HSE06 run on Heusler Co2MnGe finished: density of electronic states g(E) within roughly 0.4 eV on either side of the Fermi level = 0.479 states/eV per atom, near-EF spin polarization = -30.70 %, max. atomic spin moment ms = 3.659 μB [measured: ordered moment 3.25 μB (for Mn, XMCD)]
r2SCAN run on W4V5Nb (P4/mmm), (110) face, film 6.5 angstroms in thickness (remark: doubtful) finished: density of electronic states g(E) within roughly 0.2 eV on either side of the Fermi level = 1.075 states/eV per atom
HSE06 run on PbZnYb (P6_3mc) finished: calculated band gap = 0.00 eV
r²SCAN+rVV10 run on ZnCo3 (P-6m2), (11-20) face, film 6.3 angstroms in thickness (remark: doubtful: it includes the strain energy of another functional's geometry) finished: surface energy per unit area = 2.33 J/m^2
HSE06 run on Zn2Cd3SeTe4 (R3m), (11-20) face, film 8.8 angstroms in thickness finished: nearest-neighbor distance averaged over all atoms = 2.640 Å, z_max − z_min of the slab's atomic positions = 7.483 Å, minimum nearest-neighbour distance = 2.595 Å
r2SCAN run on AlCuNb (I4mm), (110) face, film 12.2 angstroms in thickness finished: density of electronic states g(E) within roughly 0.2 eV on either side of the Fermi level = 0.483 states/eV per atom
r²SCAN+SOC run on FeRuZrSc (F-43m), Ta-for-Zr substitution (Ta_{Zr}), 1 of 8 replaced (remark: doubtful) finished: substitution energy E_sub = -0.28 eV
r2SCAN run on W2NbTaC3 (R3m), B-for-C substitution (B_{C}) (site 3 of 3), 1 of 12 replaced finished: substitution energy E_sub = -0.28 eV
HISS+SOC run on Tl2TiCl2Br4 (C2/m), (110) surface, 11.5 Å film finished: electron affinity = 4.54 eV
r2SCAN run on AgPS (Pnma) finished: lattice parameter along the a axis = 11.99 Å, b = 3.542 Å, unit-cell edge length c = 5.876 Å
PET-OMAD-S (machine-learned potential) run on Al2V3C (P4_132) finished: formation enthalpy = -0.42 eV per atom
r2SCAN run on ZrMgSb (P4/nmm), (100) face, film 10.8 angstroms in thickness finished: density of electronic states g(E) within roughly 0.2 eV on either side of the Fermi level = 0.443 states/eV per atom
HSE06 run on BiTlLiCs (R3m), (11-20) face, film 4.9 angstroms in thickness finished: surface energy per unit area = 0.25 J/m^2
PBEsol+D3(BJ) run on Li2TeI6 (R-3) finished: electron band mass = 1.07 m_e
PBEsol run on MoGaO3 (C2/c) (remark: not the ground state) finished: K0 = 155 GPa
HSE06 run on Zr4Mg3, film, in (101) orientation,, parent-cubic {771} orientation, thickness of about 9 Å, with replacement of the outermost magnesium by cadmium finished: density of electronic states g(E) within roughly 0.2 eV on either side of the Fermi level = 0.753 states/eV per atom
HSE06 run on GaV2C MAX phase, Ru-for-vanadium substitution (Ru_{V}), 1 of 16 replaced finished: density of electronic states g(E) within roughly 0.4 eV on either side of the Fermi level = 0.415 states/eV per atom
PET-MAD-S 1.6 (machine-learned potential) run on Zn4SSeTe2 (I-42m) finished: K0 = 55 GPa
PBEsol run on GaIrCaBa (R3m), (11-20) face, film 8.6 angstroms in thickness finished: surface energy per unit area = 0.69 J/m^2
PBEsol run on Al4Au3IrLa2 (P-4m2), neutral Ir-on-Al antisite defect (Ir_{Al}) (site 1 of 3), cell size N_atoms = 30 finished: density of electronic states g(E) within roughly 0.4 eV on either side of the Fermi level = 0.641 states/eV per atom
PBEsol run on SnPbSTe (Cm) finished: formation enthalpy = -0.40 eV per atom
r²SCAN+rVV10 run on Ga2Ru3V3 (R3m), (11-20) face, film 10.5 angstroms in thickness (remark: doubtful: it includes the strain energy of another functional's geometry) finished: surface energy per unit area = 2.76 J/m^2
rev-vdW-DF2 run on SnGe2Si4 (C2), P-for-Si substitution (P_{Si}) (site 2 of 8), 1 of 16 replaced (remark: doubtful: it includes the strain energy of another functional's geometry) finished: substitution energy E_sub = 0.41 eV
HSE06 run on AuTi4C2As (P-6m2) finished: calculated band gap = 0.00 eV
HSE06 run on Zn5PdPt4 (P4/mmm), (110) face, film 4.0 angstroms in thickness finished: calculated band gap = 0.00 eV
HSE06 run on Ag5Pd4 (I4/mmm), (001) face, film 6.0 angstroms in thickness finished: calculated band gap = 0.00 eV
r2SCAN run on Ta3Ir5 (Cmmm), Ag substituting for Ir (site 1 of 3), 1 in 20 finished: lattice parameter along the a axis = 7.696 Å, b = 8.091 Å, unit-cell edge length c = 3.989 Å, ⟨dNN⟩ (dopant site, 12-fold coordination) = 2.837 Å, change in cell volume per atom = 0.543 %
PBEsol run on SbPS4 (C222_1), (110) face, film 5.4 angstroms in thickness finished: ionisation energy = 5.81 eV
PBEsol run on Bi2Mg2Ba (I4/mmm), (101) face, film 13.2 angstroms in thickness finished: calculated band gap = 0.48 eV
optB88-vdW run on TlPS3 (Immm), (110) face, film 20.5 angstroms in thickness (remark: doubtful: it includes the strain energy of another functional's geometry) finished: surface energy per unit area = 0.19 J/m^2
LDA run on Sb2S3 (P2_1/m), two-dimensional crystal, 2-layer-thick film finished: ionisation energy = 5.12 eV
MEAM (force field) run on Ag4Zr (I4/m), (110) face, film 4.6 angstroms in thickness finished: surface energy per unit area = 1.09 J/m^2